compound  symmetry  case  functional  remark  result  expt.
rhombohedral ordered Mg0.5Zn0.5Te  R3m, No. 160  -  HSE06@PBE  -  theoretical minimum direct energy gap 2.186 eV  -
hexagonal ordered GaTe0.5Se0.5  P-6m2, No. 187  neutral Te vacancy (V_Te), 32-atom supercell, elemental reference states  MACE-MPA-0+D3(BJ) (machine-learned potential)  -  formation energy 2.1 eV  -
monoclinic Ir1 Mo1 O5  Pm, No. 6  -  r2SCAN  -  density of states within about 0.4 eV of the Fermi energy 0.273 states/eV per atom  -
RbKCd2Cl6  P4/mmm  -  PBE  -  cell volume per atom 29 Å3/atom  -
cubic Nb1 Ni1 Si1  F-43m, No. 216  Fe-on-Nb substitution (Fe_Nb), 1/8 substitution  PBEsol  -  unit-cell edge length a 5.591 Å; mean dopant–neighbour distance over the 4 closest atoms 2.449 Å; ΔV_atom/V_atom -1.256 %  -
rhombohedral ordered Ge1.5Si1.5N4  R3, No. 146  C-on-N substitution (C_N) (next to 1 Ge and 2 Si), 6.25% C substitution  PBEsol  -  net μ_spin per cell 1 μB; maximum local spin moment 0.341 μB  -
Mo2STe3  P3m1  Sb substituting for S, 1 in 4  RPBE  -  theoretical highest occupied to lowest unoccupied eigenvalue gap 0.000 eV  -
monoclinic Pt1 S8 Sn1 Zr2  C2/m, No. 12  2D form, layer number N = 1  r2SCAN+D3(BJ)  -  E_vac − E_CBM 5.5 eV  -
SrC2-II  C2/c  neutral Sr interstitial, 24-atom cell, Sr-rich  LAK  doubtful: it includes the strain energy of another functional's geometry  formation energy 3.9 eV  -
LaPO4  I41/amd  N substituting for O, 1 in 24  PW91  -  net μ_spin per cell 1 μB; maximum local spin moment 0.803 μB  -
trigonal Cu4 Na1 O2 S2  P3m1, No. 156  -  WC  doubtful: it includes the strain energy of another functional's geometry  ΔE_mix vs. P-3m1 NaCu4S4 and P-3m1 NaCu4O4 66.99 meV atom⁻¹  -
Bi3SbTe6  Pm  sheet, 2 layers  PET-MAD-S 1.6+D3(BJ) (machine-learned potential)  -  cleavage energy E_cl 0.3 J/m²  -
hexagonal Mo1 S2 Se2 W1  P-6m2, No. 187  neutral S-on-W antisite defect (S_W), 24-atom host supercell  HSE06  -  theoretical maximum gap around the Fermi energy 0.596 eV; theoretical highest occupied to lowest unoccupied eigenvalue gap 0.596 eV  Mo1 S2 Se2 W1 (alloy, P63/mmc): optical gap 1.74 eV (nanostructure, UV-Vis absorbance)
orthorhombic Ge2 Ti1  Immm, No. 71  (0 1 0) surface plane, 5.3 Å thick layer  PET-OMat-S (machine-learned potential)  -  surface formation energy 1.3 J/m²  -
monoclinic ordered Sn0.75Si0.25O2  P2, No. 3  -  PBE+D3  doubtful: it includes the strain energy of another functional's geometry  ΔE_mix vs. Pbcn SnO2 and Pbcn SiO2 62.02 meV atom⁻¹  -
monoclinic Hf1 O8 Ti2 Zr1  P2, No. 3  -  HSE03  -  theoretical maximum gap around the Fermi energy 4.521 eV; theoretical highest occupied to lowest unoccupied eigenvalue gap 4.521 eV  -